Simulation summary

Calculations on monoclinic Al5 Cu2 Ru3 (space group #10) with LAK yield an electronic density of states near the Fermi level (within about 0.2 eV) of 0.225 states/eV per atom.

Calculations on CuNiSnSe4 (space group Imma) with PBEsol+DMFT yield a largest lasting magnetic moment of any d shell in the paramagnetic regime of 0.303 Bohr magnetons, a largest instantaneous d-shell moment m_inst of 1.121 Bohr magnetons and a mass enhancement m*/m of 1.383.

Calculations on 1T-titanium(IV) telluride (space group #164) (+1% [11-20] uniaxial strain, lateral dimensions fixed) with rVV10 yield a calculated Eg of 0.00 eV. When unstrained TiTe2 (P-3m1) is measured, the band gap is 0 eV (metallic, no gap).

With PET-OMAD-S (machine-learned potential), we obtain for tetragonal ordered Hf0.75Zr0.25O2 (space group #121) (ε_biax = +2% in the (001) plane, all other strains zero) an E(ε) − E(0) of 15.49 meV atom⁻¹ and an average in-plane stress (tensile positive) of 11.02 GPa.

With SCAN0, we obtain for orthorhombic Bi3 Cd1 Cs1 Mg3 (space group #25) a calculated Eg^dir of 1.523 eV.

With SevenNet-l3i5 (machine-learned potential), we obtain for monoclinic ordered LaTa0.5Nb0.5O4 (space group #5) (remark: without LO-TO splitting) a highest Γ-point phonon frequency of 773 cm⁻¹.

With PBEsol+D3, we obtain for KCaHgSb (space group P-43m) (remark: doubtful: it includes the strain energy of another functional's geometry) a formation enthalpy of -0.64 eV/atom.

Calculations on Cr3Si-type V3Ge (shear strain of +1.8% between the [110] and [001] directions) with DFT (r2SCAN) yield a nearest-neighbor distance averaged over all atoms of 2.438 angstrom, a minimum distance from V to its nearest neighbors of 2.368 angstrom and a distance from vanadium to the furthest atom in its first coordination sphere of 2.951 angstrom.

With DFT (PBEsol), we obtain for orthorhombic Ca3 O7 Ti2 (space group #44) a calculated Eg^dir of 2.770 eV. In experiments on Ca3 O7 Ti2 (Cmc21), the band gap is 3.94 eV (single crystal, 300 K, optical absorption).

With DFT (PBEsol), we obtain for tetragonal Co2 Ga1 Sc3 (space group #123) (AFM stacking of FM (110) layers) a magnetization M of 0.00 μB per atom.

Calculations on monoclinic elemental silicon (space group #12) (biaxially strained by +1.2% in the (010) plane) with hybrid DFT (HSE06) yield a lattice constant a of 14.01 angstrom, a lattice parameter b of 3.823 angstrom, a lattice constant c of 6.406 angstrom, a density of 2.191 g/cm3, a nearest-neighbor distance averaged over all atoms of 2.353 angstrom and a minimum distance from Si to its nearest neighbors of 2.332 angstrom. In experiments on unstrained Si (diamond cubic, Fd-3m), the density is 2329 kg/m³, or 2.329 g/cm³ (298 K).

Calculations on tetragonal N1 O1 Ti4 (space group #109) with PET-OMat-S (machine-learned potential) (remark: without LO-TO splitting) yield a highest Γ-point phonon frequency of 601 cm⁻¹.